## Cd2Si2AsP3(30-1) slab in C2
r2SCAN+rVV10 results
E_surf: 0.9 J/m^2

## akimotoite (MgSiO3)
DFT-r2SCAN results
G-modulus: 134 GPa
Young's modulus of elasticity: 332 GPa
measured: shear modulus = 131 GPa (single crystal, Brillouin spectroscopy); MgSiO3 (phase not stated): Young's modulus = 90 GPa (ceramic)

## Ga2SiTe in I-42d
HSEsol results
atomic volume: 25 Å³ per atom

## C14 Al2Hf in P63/mmc
DFT-r2SCAN results
crystal density: 7.53 g cm⁻³
formation energy ΔE_cp relative to the most competing phases: -51 meV/atom
atomization energy per atom: 5.03 eV per atom
density of states at the Fermi energy: 0.28 per eV per atom
measured: density = 7.532 g/cm³ (X-ray)

## SnGe4O9 in C2
DD-r2SCANH with spin-orbit coupling results
energy by which the lowest direct gap exceeds the band gap with the DD-r2SCANH functional: 0.05 eV

## ZnMg5O6(10-1) slab in C2/m
DFT-r2SCAN results
E_surf: 1.0 J/m^2

## Ti2Ge3Si in C2221
DFT-r2SCAN results
r2SCAN resistivity of a square wire of width 8 nm at 300 K, including any spin-orbit correction: 27.3 micro-ohm cm
Drude momentum relaxation time of electrons at 300 K in r2SCAN, with any spin-orbit coupling correction included: 14.1 fs
Ziman resistivity ρ_e-ph at T = 77 K (r²SCAN plus SOC correction, if any): 1.54 micro-ohm cm
plasma frequency (r2SCAN, with any SOC correction): 4.99 eV
(1/ρ)(dρ/dT) of the phonon-limited resistivity at 300 K in r2SCAN with any SOC correction: 0.387 % per K
maximum-to-minimum directional resistivity ratio from r2SCAN with any spin-orbit coupling correction: 1.19

## CdCN2 in R-3m
DFT-r2SCAN results
K_0: 99 GPa